According to GW (G₀W₀@PBEsol), α-GaAgO2 (R-3m, #166) has a calculated band gap of 1.71 eV. As measured, GaAgO2 (R-3m) has an optical gap of 2.4 eV (powder, optical onset).
According to SOGGA11-X, Li2PbGeS4 (I-42m) (on the lattice of Li2PbGeSe4) has a calculated band gap of 4.64 eV. As measured, unstrained Li2PbGeS4 (I-42m) has a band gap of 2.41 eV.